Computed values

SevenNet-l3i5 (machine-learned potential) run on WTiPt2 in Cmmm finished: V/N = 15.4 A^3/atom
r²SCAN run on rhombohedral lanthanum gallate in R3̄c, no. 167, at 4.5 GPa finished: V/N = 11.6 A^3/atom; vs measured: LaGaO3 (R-3c) at ambient pressure: volume 11.91 Å³/atom (diffraction)
PBEsol run on Mg₄CuPdGe₂ in P6̄m2, no. 187, -1% uniaxial strain along [1-100] finished: V/N = 17.5 A^3/atom
rev-vdW-DF2 run on YPS in Pnma finished: V/N = 19.5 A^3/atom
PBEsol run on VCu₃ in Pmmn, no. 59 finished: V/N = 11.8 A^3/atom
PBEsol run on RhCo₅Ni₄ in P3m1, no. 156 finished: V/N = 10.8 A^3/atom
LDA run on As in Pm-3m finished: V/N = 19.3 A^3/atom; vs measured: As (R-3m): volume 21.53 Å³/atom (diffraction)
AM05 run on Hf₂TaNbCr₈ in P4̄m2, no. 115 finished: V/N = 13.8 A^3/atom
CHGNet 0.3.0 (machine-learned potential) run on Cd5S3SeTe in R3m (remark: doubtful: this method may have relaxed the cell to another structure than the given one) finished: V/N = 26.7 A^3/atom
r²SCAN run on BaSrCa₂S₈ in P422, no. 89 finished: V/N = 23.4 A^3/atom
PBEsol run on tantalum in Fd3̄m, no. 227 finished: V/N = 18.3 A^3/atom; vs measured: Ta (P-421m): volume 18.44 Å³/atom (295 K, diffraction)
r²SCAN run on In₃GaP₄ in Amm2, no. 38, +2.25% biaxial strain in the (001) plane finished: V/N = 24.8 A^3/atom